Simulation summary

Q: What does r2SCAN+D3(BJ) give for HfWS2Te2 [P-3m1] (-1% equibiaxial strain in (0001))?
A: The unit-cell edge length a is 3.282 Å, the c is 28.15 Å, the calculated density is 8.620 g cm⁻³, the average nearest-neighbor distance is 2.666 Å, the distance from hafnium to the closest atom in its first coordination shell is 2.900 Å and the maximum first-shell Hf–neighbour separation r_max is 2.900 Å.

Task: estimate the DFT-r2SCAN result for ZnCdO2 [I4_1/amd] (at p = 10 GPa).
Answer: unit-cell edge length a 4.484 Å, c 8.723 Å, calculated density 7.945 g cm⁻³, average nearest-neighbor distance 2.069 Å, distance from oxygen to the closest atom in its first coordination shell 2.009 Å and maximum first-shell O–neighbour separation r_max 2.352 Å

Task: estimate the DFT-HSE06 result for In2Zn5S8 [I-4m2] (uniaxial [110] strain of +0.8%).
Answer: unit-cell edge length a 7.748 Å, c 10.97 Å, calculated density 4.099 g cm⁻³, average nearest-neighbor distance 2.346 Å, distance from sulfur to the closest atom in its first coordination shell 2.313 Å and maximum first-shell S–neighbour separation r_max 2.511 Å

Q: What does DFT-HSE06 give for rhombohedral double perovskite TaBiBa2O6 (at p = 4 GPa)?
A: The unit-cell edge length a is 6.032 Å, the c is 14.52 Å, the calculated density is 8.282 g cm⁻³, the average nearest-neighbor distance is 2.154 Å, the distance from oxygen to the closest atom in its first coordination shell is 1.982 Å and the maximum first-shell O–neighbour separation r_max is 1.982 Å.

As measured, Pd3Mn (I4/mmm) has a = 3.87 Å (long-period Cu3Au-type superlattice, powder, neutron diffraction).
Q: What does DFT-r2SCAN give for D023 Pd3Mn [I4/mmm]?
A: The unit-cell edge length a is 3.917 Å, the c is 15.60 Å, the calculated density is 10.38 g cm⁻³, the average nearest-neighbor distance is 2.755 Å, the distance from manganese to the closest atom in its first coordination shell is 2.751 Å and the maximum first-shell Mn–neighbour separation r_max is 2.777 Å.

Q: What does DFT-r2SCAN give for ZnAu2Mg3 [Cmmm] (uniaxial [010] strain of -2%)?
A: The unit-cell edge length a is 4.464 Å, the lattice parameter b is 13.24 Å, the c is 3.489 Å, the calculated density is 8.571 g cm⁻³, the average nearest-neighbor distance is 2.797 Å and the distance from gold to the closest atom in its first coordination shell is 2.761 Å.

Q: What does DFT-r2SCAN give for CrZr6As2 [P-62m] (at p = 5 GPa)?
A: The unit-cell edge length a is 7.401 Å, the c is 3.588 Å, the calculated density is 7.309 g cm⁻³, the average nearest-neighbor distance is 2.724 Å, the distance from chromium to the closest atom in its first coordination shell is 2.566 Å and the maximum first-shell Cr–neighbour separation r_max is 2.566 Å.

Measurements on Au4V (Ni4Mo type, I4/m) find a = 6.4, c = 3.98 Å.
Task: estimate the DFT-PBEsol result for Au4V [I4/m] (all spins aligned parallel).
Answer: unit-cell edge length a 6.399 Å, c 3.975 Å, calculated density 17.11 g cm⁻³ and average nearest-neighbor distance 2.795 Å

Experiment gives C6H10O3 (P32) a = 9.834, c = 5.995 Å (180 K, diffraction).
Task: estimate the r2SCAN+D3(BJ) result for C6H10O3 [P3_2] (remark: doubtful: two programs disagree under rVV10).
Answer: unit-cell edge length a 9.648 Å

Q: What does DFT-r2SCAN give for Y3TiO6 [R3]?
A: The unit-cell edge length a is 5.661 Å, the c is 14.47 Å, the calculated density is 5.095 g cm⁻³ and the average nearest-neighbor distance is 2.127 Å.

Task: estimate the DFT-HSE06 result for HgTa2O6 [P42/mnm] (-1.5% biaxial strain in the (001) plane).
Answer: unit-cell edge length a 4.821 Å, c 9.707 Å, calculated density 9.692 g cm⁻³, average nearest-neighbor distance 1.994 Å, distance from tantalum to the closest atom in its first coordination shell 1.947 Å and maximum first-shell Ta–neighbour separation r_max 2.025 Å

Q: What does DFT-r2SCAN give for Al2Mg6Sr [P4/mmm] (+1.5% equibiaxial strain in (001))?
A: The unit-cell edge length a is 4.681 Å, the c is 10.01 Å, the calculated density is 2.176 g cm⁻³, the average nearest-neighbor distance is 2.933 Å, the distance from strontium to the closest atom in its first coordination shell is 3.558 Å and the maximum first-shell Sr–neighbour separation r_max is 3.723 Å.

Q: What does DFT-HSE06 give for CdAg2SiSe2Te2 [Fmm2] (-1% equibiaxial strain in (001))?
A: The unit-cell edge length a is 8.394 Å, the lattice parameter b is 8.660 Å, the c is 12.56 Å, the calculated density is 5.599 g cm⁻³, the average nearest-neighbor distance is 2.497 Å and the distance from selenium to the closest atom in its first coordination shell is 2.299 Å.

Task: estimate the DFT-r2SCAN result for Ga4InCu2 [C2/m].
Answer: unit-cell edge length a 8.223 Å, lattice parameter b 5.103 Å, c 6.132 Å, calculated density 7.172 g cm⁻³, average nearest-neighbor distance 2.536 Å and lattice angle β of the conventional cell 110.4 degrees

Q: What does DFT-r2SCAN give for VTa3C4 [Pm-3m]?
A: The unit-cell edge length a is 4.410 Å, the calculated density is 12.43 g cm⁻³, the average nearest-neighbor distance is 2.205 Å, the distance from vanadium to the closest atom in its first coordination shell is 2.205 Å and the maximum first-shell V–neighbour separation r_max is 2.205 Å.

In the lab, unstrained CdSiP2 (chalcopyrite, I-42d) shows a density of 3.97 g/cm³ (pycnometric). In the lab, unstrained CdSiP2 (tetragonal, I-42d) shows a = 5.678, c = 10.423 Å.
Task: estimate the DFT-HSE06 result for chalcopyrite cadmium silicon phosphide (+1.5% equibiaxial strain in (001)).
Answer: unit-cell edge length a 5.779 Å, c 10.29 Å, calculated density 3.912 g cm⁻³, average nearest-neighbor distance 2.343 Å, distance from cadmium to the closest atom in its first coordination shell 2.589 Å and maximum first-shell Cd–neighbour separation r_max 2.589 Å